Ca3BiCoO6 [R-3c] by PBE+U -> lattice constant a 9.259 Å, c 11.44 Å
vanadium dioxide(B) [C2/m] by DFT (PBEsol) -> lattice constant a 11.87 Å, unit cell dimension b 3.702 Å, c 6.317 Å, calculated density 4.151 g cm⁻³, nearest-neighbor distance averaged over all atoms 1.804 Å, β (conventional cell) 107.0 deg [lab value: a = 12.093, b = 3.702, c = 6.433 Å (on the paper's own axes), density 4.05 g/cm³ (VO2(B))]
cesium copper trichloride (CsCuCl3) [C222_1], biaxial ε_∥ = -0.5%, (001) plane by DFT (PBEsol) -> lattice constant a 7.197 Å, unit cell dimension b 11.94 Å, c 11.89 Å, calculated density 3.938 g cm⁻³, nearest-neighbor distance averaged over all atoms 2.486 Å, minimum first-shell distance around Cl 2.208 Å
Bi2MoO6 [Cmce] by DFT (PBEsol) -> lattice constant a 5.352 Å, unit cell dimension b 16.51 Å, c 5.391 Å, calculated density 8.505 g cm⁻³, nearest-neighbor distance averaged over all atoms 2.050 Å, minimum first-shell distance around Mo 1.876 Å [lab value: Bi2MoO6 (γ, Pca21): density 8.25 g/cm³ (X-ray density, X-ray diffraction)]
Cu6SbAsSe8 [Amm2], biaxial ε_∥ = +1.5%, (001) plane by r2SCAN meta-GGA -> lattice constant a 8.050 Å, unit cell dimension b 8.062 Å, c 10.98 Å, calculated density 5.639 g cm⁻³, nearest-neighbor distance averaged over all atoms 2.416 Å, minimum first-shell distance around As 2.485 Å
FeCo3 [Pm-3m] by DFT (PBEsol) -> lattice constant a 3.487 Å, calculated density 9.109 g cm⁻³, nearest-neighbor distance averaged over all atoms 2.466 Å
GeSi2O6 [C2], biaxial ε_∥ = -1%, (001) plane by r2SCAN meta-GGA -> lattice constant a 8.564 Å, unit cell dimension b 4.854 Å, c 5.515 Å, calculated density 3.256 g cm⁻³, nearest-neighbor distance averaged over all atoms 1.630 Å, minimum first-shell distance around Si 1.614 Å
Ag4CuNiSn2 [Pm] by DFT (PBEsol) -> lattice constant a 4.955 Å, unit cell dimension b 4.547 Å, c 5.856 Å, calculated density 9.958 g cm⁻³, nearest-neighbor distance averaged over all atoms 2.771 Å, β (conventional cell) 90.62 deg
W3MoO12 [P4mm], biaxial ε_∥ = +1.5%, (001) plane by DFT (PBEsol) -> lattice constant a 5.400 Å, c 7.785 Å, calculated density 6.139 g cm⁻³, nearest-neighbor distance averaged over all atoms 1.843 Å, minimum first-shell distance around Mo 1.744 Å, maximum first-shell bond length around molybdenum 1.916 Å
germanium difluoride (GeF2) [P2_12_12_1] by rev-vdW-DF2 -> lattice constant a 4.566 Å, unit cell dimension b 5.192 Å, c 7.956 Å, calculated density 3.896 g cm⁻³, nearest-neighbor distance averaged over all atoms 1.908 Å, minimum first-shell distance around F 1.901 Å [lab value: a = 4.682, b = 5.158, c = 8.312 Å (diffraction, on the paper's own axes), density 3.64 g/cm³ (orthorhombic, 298 K)]
LaYAl2O6 [R32], biaxial ε_∥ = +1.2%, (0001) plane by DFT (PBE) -> lattice constant a 5.427 Å, c 12.93 Å, calculated density 5.707 g cm⁻³, nearest-neighbor distance averaged over all atoms 2.017 Å, minimum first-shell distance around Y 2.305 Å, maximum first-shell bond length around yttrium 2.305 Å
PrCuO2 [R-3m] by DFT (PBE) -> lattice constant a 3.746 Å, c 17.13 Å, calculated density 5.657 g cm⁻³, nearest-neighbor distance averaged over all atoms 1.966 Å, minimum first-shell distance around O 1.823 Å, maximum first-shell bond length around oxygen 1.823 Å [lab value: a = 3.752, c = 17.086 Å (delafossite)]
MgZn3Te4 [I-42m], +0.8% strain applied along the [110] axis by DFT (PBEsol) -> lattice constant a 6.190 Å, c 12.26 Å, calculated density 5.168 g cm⁻³, nearest-neighbor distance averaged over all atoms 2.650 Å, minimum first-shell distance around Te 2.629 Å, maximum first-shell bond length around tellurium 2.773 Å
BaSi2 [P6/mmm] by DFT (PBEsol) -> lattice constant a 4.102 Å, c 5.014 Å, calculated density 4.398 g cm⁻³, nearest-neighbor distance averaged over all atoms 2.728 Å [lab value: a = 4.39, c = 4.83 Å (diffraction); BaSi2 (orthorhombic BaSi2 type, Pnma): density 3.68 g/cm³]
Ti4TaGa4Al [C2/m], -1% strain applied along the [001] axis by DFT (PBE) -> lattice constant a 8.991 Å, unit cell dimension b 4.011 Å, c 8.856 Å, calculated density 7.054 g cm⁻³, nearest-neighbor distance averaged over all atoms 2.792 Å, minimum first-shell distance around Ti 2.771 Å
Sr3ZrHfTiO9 [Amm2], biaxial ε_∥ = -0.75%, (100) plane by r2SCAN meta-GGA -> lattice constant a 4.082 Å, unit cell dimension b 5.690 Å, c 17.12 Å, calculated density 6.051 g cm⁻³, nearest-neighbor distance averaged over all atoms 2.129 Å, minimum first-shell distance around Ti 1.926 Å
MgZnO2 [Cmmm], biaxial ε_∥ = -0.8%, (001) plane by DFT (PBE) -> lattice constant a 7.805 Å, unit cell dimension b 7.827 Å, c 3.324 Å, calculated density 3.980 g cm⁻³, nearest-neighbor distance averaged over all atoms 1.966 Å, minimum first-shell distance around O 1.955 Å
orthorhombic NiGe [Pnma] by DFT (PBEsol) -> lattice constant a 5.297 Å, unit cell dimension b 3.460 Å, c 5.725 Å, calculated density 8.312 g cm⁻³, nearest-neighbor distance averaged over all atoms 2.324 Å, minimum first-shell distance around Ni 2.324 Å [lab value: a = 5.4, b = 3.45, c = 5.85 Å (powder, X-ray diffraction, on the paper's own axes)]
beta-germanium nitride [P6_3/m] by DFT (PBE) -> lattice constant a 8.127 Å, c 3.113 Å, calculated density 5.109 g cm⁻³, nearest-neighbor distance averaged over all atoms 1.853 Å [lab value: a = 8.028, c = 3.077 Å (β); Ge3N4 (rhombohedral, R-3): density 5.25 g/cm³ (pycnometry)]
Gd2Ru2In3 [Pnma] by PBE+U -> lattice constant a 18.85 Å, unit cell dimension b 4.229 Å, c 7.872 Å
monoclinic ZrO2 [P21/c], +0.8% biaxial strain in the (010) plane by DFT (PBEsol) -> lattice constant a 5.169 Å, unit cell dimension b 5.177 Å, c 5.338 Å, calculated density 5.811 g cm⁻³, nearest-neighbor distance averaged over all atoms 2.080 Å, minimum first-shell distance around Zr 2.044 Å [lab value: ZrO2 (P21/c): a = 5.151, b = 5.212, c = 5.317 Å (high-resolution neutron powder diffraction, on the paper's own axes); unstrained ZrO2 (α, monoclinic, P21/c): density 5.68 g/cm³ (293 K)]
beryllium (Be) [P6_3/mmc], pressurized to 8 GPa by DFT (PBEsol) -> lattice constant a 2.211 Å, c 3.498 Å, calculated density 2.020 g cm⁻³, nearest-neighbor distance averaged over all atoms 2.166 Å, minimum first-shell distance around Be 2.166 Å, maximum first-shell bond length around beryllium 2.211 Å [lab value: Be (hcp, P63/mmc) at ambient pressure: a = 2.286, c = 3.583 Å (291 K), density 1.86 g/cm³]
SmNiB4 [I4/mmm] by DFT (PBE) -> lattice constant a 7.615 Å, c 8.586 Å [lab value: a = 7.627, c = 8.601 Å (298 K)]
Si4GeC3 [P-43m], -1% uniaxial strain along [111] by DFT (PBE) -> lattice constant a 4.675 Å, calculated density 3.592 g cm⁻³, nearest-neighbor distance averaged over all atoms 1.995 Å, minimum first-shell distance around Ge 2.209 Å, maximum first-shell bond length around germanium 2.213 Å, average strain perpendicular to the loading direction 0.177 %
cubic barium zirconate by DFT (PBE) -> lattice constant a 4.228 Å, calculated density 6.075 g cm⁻³, nearest-neighbor distance averaged over all atoms 2.289 Å, minimum first-shell distance around O 2.114 Å, maximum first-shell bond length around oxygen 2.114 Å [lab value: a = 4.19 Å, density 6.23 g/cm³ (cubic perovskite, theoretical density)]
Sn2Si3Ge5 [Imm2], +1% biaxial strain in the (001) plane by DFT (PBE) -> lattice constant a 4.166 Å, unit cell dimension b 20.89 Å, c 5.775 Å, calculated density 4.525 g cm⁻³, nearest-neighbor distance averaged over all atoms 2.475 Å, minimum first-shell distance around Ge 2.425 Å
Li5Fe2V5O12 [C2] by PBE+U -> lattice constant a 5.240 Å, unit cell dimension b 8.898 Å, c 9.946 Å, β (conventional cell) 99.40 deg
cubic barium titanate [Pm-3m] by DFT (PBE) -> lattice constant a 4.027 Å, calculated density 5.929 g cm⁻³, nearest-neighbor distance averaged over all atoms 2.180 Å, min. NN distance for Ti 2.014 Å [lab value: a = 4 Å (cubic perovskite, high-temperature paraelectric phase), density 6.017 g/cm³ (cubic, above 393 K)]
C2Si [P3m1] by DFT (PBE) -> lattice constant a 2.941 Å, c 7.212 Å, calculated density 3.202 g cm⁻³, nearest-neighbor distance averaged over all atoms 1.726 Å, minimum first-shell distance around Si 1.827 Å, maximum first-shell bond length around silicon 1.891 Å
Ti3C2Ge MAX phase, -3% strain applied along the [1-100] axis by DFT (PBEsol) -> lattice constant a 3.003 Å, c 17.85 Å, calculated density 5.623 g cm⁻³, nearest-neighbor distance averaged over all atoms 2.174 Å, minimum first-shell distance around Ti 2.046 Å, maximum first-shell bond length around titanium 2.177 Å [lab value: unstrained Ti3C2Ge (312 MAX phase, P63/mmc): density 5.6 g/cm³; unstrained Ti3C2Ge (P63/mmc): a = 3.07, c = 17.76 Å]
Au2I3 [R-3c], pressurized to 8 GPa by DFT (PBE) -> lattice constant a 6.944 Å, calculated density 9.378 g cm⁻³, nearest-neighbor distance averaged over all atoms 2.877 Å, avg. NN distance at the Au site (7 neighbors) 2.895 Å
W3MoSe8 [Pmm2], biaxial ε_∥ = +4.5%, (010) plane by PBE+D3(BJ) -> lattice constant a 3.428 Å, unit cell dimension b 12.56 Å, c 5.938 Å, calculated density 8.307 g cm⁻³, nearest-neighbor distance averaged over all atoms 2.563 Å, minimum first-shell distance around Mo 2.562 Å